Computed values

Ba7FeTi20O36 [Cm, No. 8] / r2SCAN+U / ΔHf: -3.00 eV/atom
Zr2IrZn [Fm-3m, No. 225] / r2SCAN meta-GGA / G-modulus: 20 GPa / modulus of elasticity in tension: 58 GPa
NaTbGeO4 [Pnma] / r2SCAN meta-GGA / compression modulus: 96 GPa
lithium calcium orthosilicate [Pmn2_1, No. 31] / r2SCAN+rVV10 / ΔHf: -2.94 eV/atom
ErNiSi3 [Cmmm] / r2SCAN meta-GGA (remark: 4f moments left out) / magnetic moment per atom: 0.00 Bohr magnetons per atom
Ga8As7N [F-43m] / HSE06 hybrid DFT / theoretical band gap Eg: 0.00 eV
HfTiAl [P-3m1], (10-11) surface / r2SCAN meta-GGA / surface energy: 2.04 J/m2
BeTe [F-43m] / a search for surface states (r2SCAN) / theoretical extent of unoccupied surface states into the band gap: 0.36 eV / theoretical in-gap extent of occupied surface states above the bulk VBM: 0.00 eV / theoretical combined extension of occupied and unoccupied surface states into the gap: 0.36 eV
MoGeAs [C2/m], (10-1) surface / r2SCAN meta-GGA / electron work function: 4.76 eV
zinc blende carborundum / r2SCAN meta-GGA / atomic volume: 10.3 Å3/atom [experiment: volume = 10.35 Å³/atom (diffraction)]
HfTa2B4 [Immm, No. 71] / r2SCAN meta-GGA / G-modulus: 237 GPa / modulus of elasticity in tension: 556 GPa
Y16TiMo15O48 [P-1, No. 2] / r2SCAN meta-GGA / maximum local magnetic moment: 1.50 μB / magnetisation μ0M: 0.02 T / min(E_non-FM) − EFM: -136 meV per magnetic atom